First-principles data

PBE gives infinite-layer CaCuO2 a V/N of 12.1 A^3/atom.
EAM (force field) predicts that CoPt2Fe (I-4m2, #119) (remark: without LO-TO splitting) has a top zone-centre optical mode of 230 cm^-1.
r2SCAN predicts that In4N3P (Pmm2, #25) has a formation enthalpy of -0.08 eV atom⁻¹.
PBEsol predicts that wurtzite magnesium telluride (P6_3mc, #186) (+1% equibiaxial strain in (0001)) has a calculated direct gap Eg,dir of 2.145 eV. In the lab, unstrained MgTe (β, wurtzite, P63mc) shows a band gap of 3.49 eV (direct).
PET-MAD-S 1.6 (machine-learned potential) gives HfSn3O8 (I-42m, #121) (P = 10 GPa) a V/N of 10.8 A^3/atom.
PBE gives Ruddlesden–Popper Li2SrNb2O7 (I4/mmm, #139) a V/N of 12.1 A^3/atom. Experiment gives it a volume of 11.76 Å³/atom (diffraction).
PBE+D3(BJ) predicts that Al2NP (Amm2, #38) has a volumetric mass density of 2.889 g/cc, an avg. NN distance rNN of 1.961 Å, a lattice parameter c of 5.810 Å and an avg. 1NN shell distance (Al site) of 1.900 Å.
PET-MAD-S 1.6 (machine-learned potential) gives ordered Si0.5Ge0.5 (P2/c, #13) (+4.5% equibiaxial strain in (001)) a V/N of 18.0 A^3/atom.
MACE-MPA-0 (machine-learned potential) gives SiO2 (C2/c) (+1.6% biaxial strain in the (010) plane) an E_strained − E_unstrained of 2.196 meV/atom and a half-trace of the in-plane stress tensor (compression negative) of 1.295 GPa.
PBE predicts that a 2D sheet of indium(II) telluride has an E_vac − E_CBM of 4.09 eV.
optB86b-vdW gives Ge5Si (Imm2) a V/N of 23.2 A^3/atom.
rev-vdW-DF2 gives ordered Sn0.5Ge0.5Se0.5Te0.5 (Pmn2_1, #31) (-0.75% [100] uniaxial strain) a V/N of 27.9 A^3/atom.
HSE06 predicts that a sheet of WSeS has a calculated band gap Eg of 2.13 eV.
PBEsol gives LiMgAuSn (F-43m, #216) a density of states N(E) averaged over approximately EF ± 0.2 eV of 0.175 states/eV per atom, an average vF of 7.955 10⁵ m/s, an isotropic shear modulus μ (Hill approximation) of 19.53 GPa, an aggregate Young's modulus Y (VRH) of 53.63 GPa, an elastic tensor component C11 of 76.90 GPa and an elastic tensor component C12 of 66.85 GPa.
PBEsol gives InGaAlP3 (Cm, #8) a lattice parameter a of 13.11 Å, a b lattice parameter of 3.949 Å, a lattice parameter c of 5.597 Å, a volumetric mass density of 3.859 g/cc, an avg. NN distance rNN of 2.385 Å and a β angle of the conventional unit cell of 115.2 °.
r2SCAN gives chromium antimonate (Cmcm, #63) (remark: not the ground state) a formation enthalpy of -1.70 eV atom⁻¹.